DFT results

When CdHg4STe4 in Imm2 is calculated with DFT-PBEsol, the mean atomic volume is 32 Å^3/atom. We ran DFT (r2SCAN) on GeO₆ScTa in P4₂nm and found that its mean atomic volume is 11 Å^3/atom. When ordered BaS₀.₂₅Se₀.₇₅ in R3̄m is calculated with r²SCAN+D4, the mean atomic volume is 35 Å^3/atom. We ran SevenNet-0 (machine-learned potential) on Sr2SbBr in I41/amd and found that its mean atomic volume is 36 Å^3/atom. When NbCl3Br in C2/m is calculated with DFT (LDA), the mean atomic volume is 22 Å^3/atom. We ran MACE-MPA-0 (machine-learned potential) on GaMnV in I4mm and found that its mean atomic volume is 13 Å^3/atom. When Pb₃S₂Te in C2/m is calculated with DFT (r2SCAN), the mean atomic volume is 29 Å^3/atom. When Br₄MnPb in P2/m is calculated with r²SCAN+rVV10, the mean atomic volume is 31 Å^3/atom. We ran r²SCAN+rVV10 on Cl₆Cs₂CuMn in I4/mmm and found that its mean atomic volume is 25 Å^3/atom. We ran r²SCAN+SOC on Pd₂Sc₂Sn in R3̄m and found that its mean atomic volume is 18 Å^3/atom. When omega-phase Ti is calculated with PET-OMat-S (machine-learned potential), the mean atomic volume is 17 Å^3/atom. When Ti (P63/mmc) is measured, the volume is 17.64 Å³/atom (diffraction). When AlCdIrRh in F4̄3m is calculated with PET-OMat-S (machine-learned potential), the mean atomic volume is 15 Å^3/atom. When Ba₃PtSr₂ in Immm is calculated with SevenNet-l3i5 (machine-learned potential), the mean atomic volume is 55 Å^3/atom. When InN₃O₆Tl₂ in C2 is calculated with DFT-PBEsol, the mean atomic volume is 16 Å^3/atom. We ran DFT-PBEsol on Cu2CdSiS2Te2 in Fmm2 and found that its mean atomic volume is 23 Å^3/atom. We ran DFT-PBEsol on hexagonal Li₃Sb in P6₃/mmc and found that its mean atomic volume is 19 Å^3/atom. When Li3Sb (P63/mmc) is measured, the volume is 19.88 Å³/atom (diffraction).